First-principles data

| formula | symmetry | system | method | result | lab value |
|---|---|---|---|---|---|
| Ga₂AlP₃ | I4̄m2 | - | PBEsol | ρ 3.551 g/cm^3; mean NN distance 2.358 angstrom; unit cell dimension a 3.853 angstrom; c-axis lattice parameter 16.34 angstrom; average Ga-site bond length (4 nearest neighbors) 2.357 angstrom | - |
| Hf2CP | R3m | - | r2SCAN | ρ 8.563 g/cm^3; mean NN distance 2.252 angstrom; unit cell dimension a 3.699 angstrom; c-axis lattice parameter 19.64 angstrom; average P-site bond length (4 nearest neighbors) 2.513 angstrom | - |
| CaMg₂As₂ | P3̄m1 | - | PBEsol | ρ 3.452 g/cm^3; mean NN distance 2.722 angstrom; unit cell dimension a 4.338 angstrom; c-axis lattice parameter 7.041 angstrom; average As-site bond length (7 nearest neighbors) 2.828 angstrom | density 3.4 g/cm³ (Al2CaSi2 type, X-ray density), a = 4.34, c = 7.13 Å (CaAl2Si2 type, trigonal, literature diffraction) |
| antifluorite dirubidium telluride | Fm3̄m | [001] axis strained uniaxially by -2% | r2SCAN | ρ 3.190 g/cm^3; mean NN distance 3.696 angstrom; shortest Rb–neighbor distance in the first coordination shell 3.696 angstrom; distance from rubidium to the furthest atom in its first coordination sphere 3.696 angstrom; ⟨ε⊥⟩ 0.603 % | unstrained Rb2Te (phase not stated): density 3.62 g/cm³ (pycnometric) |